ordered Zr$_{0.25}$Hf$_{0.75}$N (Cmmm) / PET-OMat-S (machine-learned potential) / E$_{f}$: -1.81 eV per atom
Cu2GeO4 (I-42m) / r2SCAN+rVV10 (remark: doubtful: it includes the strain energy of another functional's geometry) / E$_{f}$: -1.09 eV per atom
K$_{3}$GdV$_{2}$O$_{8}$ (P$\bar{3}$m1) / PBE+U / E$_{f}$: -2.71 eV per atom
TaWC$_{2}$ (Imm2) / DFT-PBEsol / E$_{f}$: -0.24 eV per atom
T2-phase sodium metaniobate / SevenNet-0 (machine-learned potential) / E$_{f}$: -2.44 eV per atom; vs experiment: NaNbO3 (rhombic, Pbcm): formation enthalpy = -1325 kJ/mol, or -2.747 eV/atom (298 K)
PdPt$_{2}$Ni$_{9}$ (P4/mmm) / PET-OMat-S (machine-learned potential) / E$_{f}$: -0.04 eV per atom
PdCo$_{5}$ (P$\bar{6}$m2) / DFT-r2SCAN (remark: doubtful: it includes the strain energy of another functional's geometry) / E$_{f}$: 0.05 eV per atom
Pt3Zn3Ga2 (Pmm2) / DFT-PBEsol / E$_{f}$: -0.40 eV per atom
ReSSe, two-dimensional (2D) nanosheet / PET-OMat-S (machine-learned potential) / E$_{f}$: -0.20 eV per atom
InAlO$_{3}$ (R32) / PBE+D3 / E$_{f}$: -2.24 eV per atom
ordered GeS$_{0.5}$Se$_{0.25}$Te$_{0.25}$ (Cm) / RPBE (remark: doubtful: it includes the strain energy of another functional's geometry) / E$_{f}$: -0.13 eV per atom
AuCdSi$_{8}$ (Cmmm) / DFT-PBEsol / E$_{f}$: 0.21 eV per atom
germanium disulphide (P4$_{2}$/nmc) / PBE+D3(BJ) / E$_{f}$: -0.41 eV per atom; vs experiment: GeS2 (P21/c): formation enthalpy = -125 kJ/mol, or -0.431 eV per atom (at 298 K, by fluorine bomb calorimetry)
Cu$_{6}$TeSe$_{5}$ (P3m1) / DFT-PBE / E$_{f}$: -0.12 eV per atom
Co3PdSi8 (C2/m) / DFT-r2SCAN / E$_{f}$: -0.37 eV per atom
PbCd$_{4}$S$_{5}$ (C2/m) / SevenNet-l3i5 (machine-learned potential) / E$_{f}$: -0.51 eV per atom
Li$_{2}$PbNBi (P4mm) / PET-OMAD-S (machine-learned potential) / E$_{f}$: -0.03 eV per atom
ordered MgSe$_{0.5}$S$_{0.5}$ (P6$_{3}$mc) / DFT-PBEsol / E$_{f}$: -1.31 eV per atom
SrFeNO$_{2}$ (P4/mmm) / DFT-PBEsol (remark: doubtful: it includes the strain energy of another functional's geometry) / E$_{f}$: -1.27 eV per atom
ordered InTe$_{0.5}$Se$_{0.375}$S$_{0.125}$ (P3m1) / PBE+D3(BJ) / E$_{f}$: -0.36 eV per atom
ordered Cd$_{0.5}$Mg$_{0.5}$S$_{0.5}$Te$_{0.5}$ (P3m1) / PET-MAD-S 1.6 (machine-learned potential) / E$_{f}$: -0.96 eV per atom
CdZn$_{2}$P$_{2}$ (P$\bar{4}$2m) / PBE+D3(BJ) (remark: doubtful: it includes the strain energy of another functional's geometry) / E$_{f}$: 0.11 eV per atom
Cs$_{6}$OI$_{4}$ (R$\bar{3}$c) / DFT (LDA) / E$_{f}$: -1.88 eV per atom
TiSnSe$_{4}$ (P3m1), P3m1-type order, 50% pairs of dissimilar atoms / MACE-MPA-0 (machine-learned potential) (remark: doubtful: it includes the strain energy of another functional's geometry) / E$_{f}$: -0.67 eV per atom
HfCrN2 (P-6m2) / DFT-PBEsol / E$_{f}$: -0.99 eV per atom
CsBaClBr$_{2}$ (P4/mmm) / MACE-MPA-0+D3(BJ) (machine-learned potential) / E$_{f}$: -2.32 eV per atom
Ba$_{2}$BiNbO$_{6}$ (P4/mmm) / SevenNet-l3i5 (machine-learned potential) / E$_{f}$: -2.30 eV per atom
ZrFePdSi$_{2}$ (I$\bar{4}$m2) / PET-OMat-S (machine-learned potential) / E$_{f}$: -0.68 eV per atom
D03 TaW$_{3}$ / DFT-r2SCAN / E$_{f}$: -0.08 eV per atom
Sb$_{2}$Sr$_{2}$CaFe$_{2}$O$_{8}$ (I4/mmm) / optB88-vdW (remark: doubtful: it includes the strain energy of another functional's geometry) / E$_{f}$: -2.13 eV per atom
KLaNb$_{2}$Se$_{6}$ (P4/mmm) / DFT-PBE / E$_{f}$: -0.98 eV per atom
AgGa$_{4}$ (P$\bar{6}$m2) / DFT-PBEsol / E$_{f}$: 0.01 eV per atom